Simulation summary

Formula	Symmetry	System	Method	Result	measured
orthorhombic InCuO	Pma2	-	SevenNet-0 (machine-learned potential)	frequency of the lowest Γ-point optical mode (negative values denote imaginary frequencies) -43.94 1/cm	-
AuBr	P42/ncm	-3% uniaxial strain along [100]	PBE+D3(BJ)	length of lattice vector c 12.46 Å; density 8.463 g cm⁻³; nearest-neighbor distance averaged over all atoms 2.489 Å; shortest Br nearest-neighbour distance 2.489 Å; first-shell Br bond distance (max.) 2.489 Å; mean ε_trans 1.258 %	unstrained AuBr (P42/ncm): a = 4.296, c = 12.146 Å (diffraction); unstrained AuBr (tetragonal): density = 8.2 g/cm³ (298 K)
orthorhombic Ag₃Cu₃Sn₂	Pmm2	-	PBEsol+D3	density of states within about 0.2 eV of the Fermi energy 0.264 states/eV per atom	-
monoclinic Sc₂InGaO₆	Cm	under uniaxial strain of +1.5% in the [010] direction, other dimensions fixed	r²SCAN	electron effective mass m* 0.46 m0	-